r2SCAN meta-GGA predicts that MgZnO2 in P3m1 has a calculated band gap of 2.03 eV. Experiment gives Mg0.5Zn0.5O (alloy) a band gap of 4.5 eV (film, metastable solid solution).
DFT (PBE) gives cubic calcium ruthenium trioxide (CaRuO3) in Pm-3m (same cell size and shape as SrRuO3) a mean distance to the nearest neighbour of 2.152 Å and a mean distance from the Ca site to its 12 nearest neighbours of 2.810 Å.
rigid-ion Morse (force field) predicts that orthorhombic ordered Ge0.5Sn0.5O2 in Cmmm (uniaxial [010] strain of +1.5%) has a volume of 10.8 Å³ per atom.
DFT (PBEsol) predicts that LiNbO3-type manganese metastannate has a largest spin moment on one atom of 3.894 μB.
PET-MAD-S 1.6 (machine-learned potential) gives a two-dimensional crystal of molybdenum(IV) selenide (MoSe2) (remark: without LO-TO splitting) a top optical phonon of 313 cm⁻¹.
DFT (PBEsol) predicts that monoclinic ordered In0.75Ga0.25N in Pm has an energy of formation of -0.11 eV per atom.
MACE-MPA-0 (machine-learned potential) gives tetragonal Ga3Ge2 in P4/mbm an elastic constant C11 of -14.79 GPa, an elastic constant C12 of 121.0 GPa, an elastic constant C13 of 43.78 GPa, an elastic constant C33 of 41.44 GPa and an elastic constant C44 of 6.10 GPa.
DFT-LDA predicts that CsAgO in I4/mmm (started as I-4m2) has an energy relative to the I4/mmm structure of 0.00 meV/atom.
PET-MAD-S 1.6 (machine-learned potential) gives trigonal Sn4InAu3 in P-3m1 an elastic constant C44 of 10.90 GPa.
DFT (PBEsol) predicts that cubic calcium titanium trioxide (under 1.5 GPa) has a volume of 11.3 Å³ per atom. In experiments on CaTiO3 (Pnma) at ambient pressure, the volume is 11.17 Å³/atom (diffraction).
SevenNet-0 (machine-learned potential) gives HfTiO4 in I-4m2 (at 5 GPa) (remark: without LO-TO splitting) a top optical phonon of 649 cm⁻¹.
DFT (PBE) predicts that rock-salt LaP in Fm-3m (+1.5% biaxial strain in the (001) plane) has a volume of 28.4 Å³ per atom. Experimentally, unstrained LaP (Fm-3m) has a volume of 27.34 Å³/atom (diffraction).
DFT (PBE) predicts that orthorhombic NiRu3Si8 in Cmmm (remark: doubtful: it includes the strain energy of another functional's geometry) has an energy of formation of -0.29 eV per atom.
DFT (PBE) gives orthorhombic NiDy2Ho in Pnma a lattice constant a of 6.821 Å, a lattice constant b of 9.545 Å and a lattice constant c of 6.285 Å.
DFT (PBEsol) predicts that monoclinic Zn4SSeTe2 in Cm has a density of 5.365 g/cm³, a mean distance to the nearest neighbour of 2.429 Å, a lattice constant a of 13.58 Å, a lattice constant b of 4.095 Å, a lattice constant c of 7.095 Å and a β of the conventional cell of 100.0 °.
DFT (PBEsol) gives monoclinic Sn2Cd3Pt3 in Pm (-3% biaxial strain parallel to (001), zero out-of-plane strain) a density of states within about 0.2 eV of the Fermi level of 0.305 states/eV per atom and a mean in-plane stress, positive in tension of -10.01 GPa.